We ran r2SCAN+rVV10 on CuTe2I (space group P21/c) and found that its volume per atom is 31 Å³ per atom. In the lab, it shows a volume of 30.99 Å³/atom (diffraction).

We ran r2SCAN+rVV10 on KBiO2 (space group R-3m) and found that its volume per atom is 17 Å³ per atom. As measured, KBiO2 (C2/c) has a volume of 18.92 Å³/atom (diffraction).

When K$_{2}$SeTe$_{2}$Ti (space group Cmc2$_{1}$) is calculated with r2SCAN+rVV10, the volume per atom is 35 Å³ per atom.

When delafossite AgRhO2 (space group R-3m) is calculated with r2SCAN, the volume per atom is 13 Å³ per atom.

When Ca2La2N3 (space group R-3m) is calculated with r2SCAN, the volume per atom is 21 Å³ per atom.

We ran r2SCAN on CaAu2Ge2 (space group P4/nmm) and found that its volume per atom is 21 Å³ per atom. As measured, CaAu2Ge2 (I4/mmm) has a volume of 20.08 Å³/atom (diffraction).

When Ba$_{2}$GeO$_{6}$Sn (space group Fm$\bar{3}$m) is calculated with r2SCAN, the volume per atom is 13 Å³ per atom.

When YAgS$_{2}$ (yttrium silver sulfide) (space group R$\bar{3}$m) is calculated with r2SCAN+rVV10, the volume per atom is 21 Å³ per atom.